Task: estimate the r2SCAN result for hexagonal perovskite RbMgH$_{3}$.
Answer: calculated density 2.62 g cm⁻³, formation energy with respect to competing phases -13 meV atom⁻¹ and E$_{coh}$ per atom 2.23 eV/atom

Task: estimate the r2SCAN result for ordered K$_{0.25}$Na$_{0.75}$Si [Cc, monoclinic].
Answer: theoretical band gap E$_{g}$ 1.49 eV

Task: estimate the r2SCAN result for CaZnSi [P6$_{3}$/mmc, hexagonal].
Answer: K$_{0}$ 60 GPa

Q: What does r2SCAN give for K$_{2}$Cd(N$_{3}$)$_{4}$ [P2, monoclinic]?
A: The calculated density is 2.09 g cm⁻³ and the E$_{coh}$ per atom is 3.88 eV/atom.

Q: What does r2SCANh give for M'-type YTaO$_{4}$?
A: The theoretical direct gap E$_{g}$^dir is 5.90 eV, the theoretical energy gap including spin-orbit interaction is 5.47 eV, the calculated density is 7.58 g cm⁻³ and the formation energy with respect to competing phases is -68 meV atom⁻¹.
When it is measured, the optical gap is 5.1 eV (at an unstated temperature, from absorption and luminescence, on a powder). When YTaO4 (C2/c) is measured, the band gap is 5.0 eV (transmittance). When YTaO4 (M' monoclinic, P2/c) is measured, the density is 7.55 g/cm³ (lightly doped phosphor).

Q: What does PBE give for Rb3Sb2Br9 [P-3m1]?
A: The theoretical band gap E$_{g}$ is 1.94 eV.
When it is measured, the optical gap is 2.48 eV.

Q: What does r2SCAN+U give for HeCoF3 [I4/mcm]?
A: The formation energy is -1.68 eV/atom.

Q: What does r2SCAN give for V2Ru [I4/mmm]?
A: The shear modulus G is 113 GPa and the modulus of elasticity in tension is 296 GPa.

Q: What does r2SCAN give for EuMgF$_{4}$ [Cmc2$_{1}$, orthorhombic]?
A: The formation energy is -3.94 eV/atom.

Task: estimate the PBE result for Pt5In6 [P4/mmm].
Answer: shear modulus G 20.8 GPa and modulus of elasticity in tension 59 GPa

Q: What does HSE06 give for K$_{4}$ThO$_{4}$ [C2/m, monoclinic]?
A: The theoretical band gap E$_{g}$ is 2.59 eV.

Task: estimate the r2SCAN result for AgBi$_{2}$VO$_{6}$ [Cm, monoclinic].
Answer: calculated density 7.38 g cm⁻³ and E$_{coh}$ per atom 4.52 eV/atom

Task: estimate the r2SCAN+rVV10 result for Ca(IO$_{3}$)$_{2}$ [P$\bar{3}$, trigonal].
Answer: magnetic moment per atom 0.00 μB per atom

Task: estimate the r2SCAN+rVV10 result for CaCrF$_{5}$ [C2/c, monoclinic].
Answer: formation energy -3.61 eV/atom

Task: estimate the r2SCAN+U result for NiNbO$_{4}$ [C2/m, monoclinic].
Answer: formation energy -2.09 eV/atom

Task: estimate the r2SCAN result for TiAl2 [Immm].
Answer: magnetic moment per atom 0.00 μB per atom

Q: What does HSEsol give for La$_{2}$BrCl$_{2}$ [C2/m, monoclinic]?
A: The formation energy with respect to competing phases is 32 meV atom⁻¹.

Task: estimate the r2SCAN+rVV10 result for LuIrS$_{3}$ [Pnma, orthorhombic].
Answer: magnetic moment per atom 0.00 μB per atom

Task: estimate the r2SCAN+rVV10 result for RbHg$_{2}$Br$_{5}$ [P2$_{1}$/m, monoclinic].
Answer: magnetic moment per atom 0.00 μB per atom

Q: What does r2SCAN give for Lu$_{2}$UO$_{5}$ [Cm, monoclinic]?
A: The calculated density is 9.83 g cm⁻³, the formation energy with respect to competing phases is 94 meV atom⁻¹ and the E$_{coh}$ per atom is 7.24 eV/atom.

Q: What does HSE06 give for BaPd$_{4}$Se$_{6}$ [C2/m, monoclinic]?
A: The theoretical band gap E$_{g}$ is 0.51 eV.

Task: estimate the r2SCAN+rVV10 result for RbCdF$_{3}$ [P4/mbm, tetragonal].
Answer: average volume per atom 16.9 A^3/atom

Q: What does PBE give for BaLa$_{2}$CoS$_{5}$ [I4/mcm, tetragonal]?
A: The average volume per atom is 24.0 A^3/atom.
In experiments on it, the volume is 23.61 Å³/atom (diffraction).

Task: estimate the HSE06 result for Ra2Ba3Br10 [Amm2].
Answer: theoretical direct gap E$_{g}$^dir 4.87 eV

Q: What does r2SCAN give for Tl$_{2}$W$_{3}$Mo$_{3}$Te$_{6}$ [P$\bar{6}$, hexagonal]?
A: The formation energy is -0.26 eV/atom.

Task: estimate the r2SCAN+rVV10 result for La$_{2}$WMoN$_{6}$ [R3, rhombohedral].
Answer: calculated density 8.25 g cm⁻³, formation energy with respect to competing phases 3 meV atom⁻¹ and E$_{coh}$ per atom 6.39 eV/atom

Q: What does r2SCAN give for Ca$_{2}$MnAs$_{2}$ [P4$_{2}$/mcm, tetragonal]?
A: The average volume per atom is 23.9 A^3/atom.

Task: estimate the PBE result for barytocalcite BaCa(CO$_{3}$)$_{2}$.
Answer: magnetic moment per atom 0.00 μB per atom

Q: What does HSE06 give for Ba$_{2}$PtO$_{3}$ [Immm, orthorhombic]?
A: The theoretical band gap E$_{g}$ is 1.70 eV.

Q: What does r2SCAN give for LiSrP [Pnma, orthorhombic]?
A: The average volume per atom is 21.7 A^3/atom.

Task: estimate the r2SCAN result for In2Si2O7 [C2/m].
Answer: formation energy -2.51 eV/atom

Task: estimate the HSEsol result for K3InP2 [Ibam].
Answer: formation energy -0.45 eV/atom